Computed values

TiNbMoN$_{3}$ (R3) by DFT (r2SCAN) => mass density 7.61 g/cm3, decomposition energy ΔE$_{d}$ (compound minus competing phases) -6 meV/atom, cohesive energy 6.47 eV per atom, density of states at the Fermi level 0.04 per eV per atom
AgCu$_{2}$O$_{4}$(10-1) surface (P2$_{1}$) by DFT (r2SCAN) => E$_{surf}$ 1.0 J m-2
Zn$_{3}$Se$_{2}$S(01-14) surface (P3m1) by r²SCAN+rVV10 => E$_{surf}$ 0.6 J m-2
CaCdZnAs$_{2}$ (P3m1) by DFT (r2SCAN) => bulk modulus 59 GPa
NaTaS2 (P63/mmc), (0001) surface by DFT (r2SCAN) => E$_{surf}$ 0.2 J m-2
chalcopyrite BeSnAs$_{2}$ (I-42d) by DFT (r2SCAN) => r2SCAN high-frequency relative permittivity 11.40
Tl$_{2}$GaCl$_{9}$ (C222$_{1}$) by DFT (r2SCAN) => bulk modulus 6 GPa
cobalt dioxide (P-3c1) by r²SCAN+U+rVV10 => largest local moment 1.04 μB, saturation magnetic polarisation J$_{s}$ 0.00 T, E(lowest non-FM order) − E(FM) -17 meV per magnetic atom
Zn4InAsSe4 (R3m), (11-20) surface by r²SCAN+rVV10 => VBM depth below vacuum 5.5 eV
(AsH3)(H2S)3(As4S4)4 (P1) by hybrid DFT (HSE06) => computed VBM–CBM gap 2.5 eV
Co$_{3}$Be$_{2}$Al(10-13) surface (P-3m1), without spin polarization by DFT (r2SCAN) => E$_{surf}$ 3.0 J m-2
TlZnOF$_{3}$ (Pmn2$_{1}$) by r²SCAN+rVV10 => mass density 7.21 g/cm3, decomposition energy ΔE$_{d}$ (compound minus competing phases) 94 meV/atom, cohesive energy 3.54 eV per atom
Fe$_{3}$Co$_{3}$As (R-3m) by DFT (PBEsol) => bulk modulus 120 GPa
Ni$_{16}$Si$_{7}$PoO$_{32}$ (P-43m) by r²SCAN+U => total magnetic moment per atom 0.0 Bohr magnetons per atom
pseudowollastonite-type SrGeO3 (C2/c) by DFT (r2SCAN) => bulk modulus 71 GPa; vs measured: SrGeO3 (Pm-3m): bulk modulus = 194 GPa (powder X-ray diffraction in a diamond anvil cell)
TlCa$_{23}$Zr$_{3}$TaO$_{32}$ (Fmm2) by r²SCAN0 => total magnetic moment per atom 0.0 Bohr magnetons per atom